Simulation summary

Within AM05, Sc3S4 in C2/m, monoclinic (-2.25% biaxial (010) strain at constant perpendicular cell length) is found to have a DOS within ~0.2 eV of E_F of 0.282 states/eV per atom. Within HSE06, NiMo8 in I4/mmm, tetragonal is found to have a DOS within ~0.2 eV of E_F of 0.594 states/eV per atom. Within HSE06, LaIrPtSi2 in P4/nmm, tetragonal is found to have a DOS within ~0.2 eV of E_F of 0.251 states/eV per atom. Within rev-vdW-DF2, Ba2InBi5 in I4mm (-3.6% uniaxial strain along [110], other dimensions held) is found to have a DOS within ~0.2 eV of E_F of 0.537 states/eV per atom. Within PBEsol, RuPt4NiSi4 in Amm2 (+1% uniaxial strain along [100]) is found to have a DOS within ~0.2 eV of E_F of 0.468 states/eV per atom, an elastic strain energy of 0.807 meV atom⁻¹ and a stress along the uniaxial loading direction (positive for tension) of 1.839 GPa. TaMo3Ni2Co2 in Fmm2, orthorhombic (at the lattice parameters of TaMo3Rh2Co2) was studied in HSE06 (remark: doubtful: the k-mesh, or the interpolation on it, may be too coarse), where its DOS within ~0.2 eV of E_F equals 0.559 states/eV per atom. MnCoGe in P6_3/mmc, hexagonal (under uniaxial strain of -2.25% in the [11-20] direction) was studied in r²SCAN, where its DOS within ~0.2 eV of E_F equals 0.396 states/eV per atom, its spin polarisation of the electronic states near the Fermi level equals -3.44 % and its largest atomic spin magnetic moment equals 3.646 μ_B. Experimentally, MnCoGe (hexagonal Ni2In-type, P63/mmc) has an ordered moment of 2.4 μB (for Mn, NMR). Within BEEF-vdW, LaSc4Ga5 in P4/mmm, tetragonal is found to have a DOS within ~0.2 eV of E_F of 0.512 states/eV per atom. Within r²SCAN, Ni2AgCu5 in C2/m, monoclinic (-1% (010) biaxial strain) is found to have a DOS within ~0.2 eV of E_F of 0.467 states/eV per atom, a spin polarisation of the electronic states near the Fermi level of -25.50 %, a largest atomic spin magnetic moment of 0.421 μ_B and an avg. in-plane stress (+ = tension) of -2.704 GPa. Within PBEsol+SOC, Co4PtPd2Ni3 in P4mm, tetragonal is found to have a DOS within ~0.2 eV of E_F of 1.327 states/eV per atom, a largest atomic spin magnetic moment of 1.818 μ_B and a largest magnitude of the atomic orbital moment μ_L of 0.101 μ_B. Sr2Cu2Al in R-3m, rhombohedral was studied in r2SCAN+SOC, where its DOS within ~0.2 eV of E_F equals 0.651 states/eV per atom. Cr3Si-type Nb3Si (under uniaxial strain of +1.6% in the [001] direction) was studied in r²SCAN, where its DOS within ~0.2 eV of E_F equals 1.182 states/eV per atom and its stress along the uniaxial loading direction (positive for tension) equals 2.603 GPa. Within HSE06, Ti2S in P6_3/mmc, hexagonal is found to have a DOS within ~0.2 eV of E_F of 0.419 states/eV per atom, a G_H of 59.34 GPa, a VRH Young's modulus of 156.6 GPa, a single-crystal elastic constant C11 of 184.0 GPa, a single-crystal elastic constant C12 of 138.8 GPa and a single-crystal elastic constant C13 of 86.80 GPa. Within PBEsol, Mo6SnSi in P4/mmm, tetragonal is found to have a DOS within ~0.2 eV of E_F of 0.801 states/eV per atom, a G_H of 58.31 GPa, a VRH Young's modulus of 161.8 GPa, a single-crystal elastic constant C11 of 318.8 GPa, a single-crystal elastic constant C12 of 198.4 GPa and a single-crystal elastic constant C13 of 204.6 GPa. Within r²SCAN, Fe3Cu4 in R3, rhombohedral is found to have a DOS within ~0.2 eV of E_F of 0.767 states/eV per atom, a spin polarisation of the electronic states near the Fermi level of -64.56 % and a largest atomic spin magnetic moment of 2.788 μ_B. Within optPBE-vdW, Fe3Zn in I4/mmm, tetragonal is found to have a DOS within ~0.2 eV of E_F of 0.717 states/eV per atom, a mean Fermi velocity ⟨v_F⟩ of 3.300 10⁵ m/s, a spin polarisation of the electronic states near the Fermi level of -42.62 %, a largest atomic spin magnetic moment of 2.409 μ_B and a ΔE (vs. Fm-3m phase) of -18.82 meV atom⁻¹.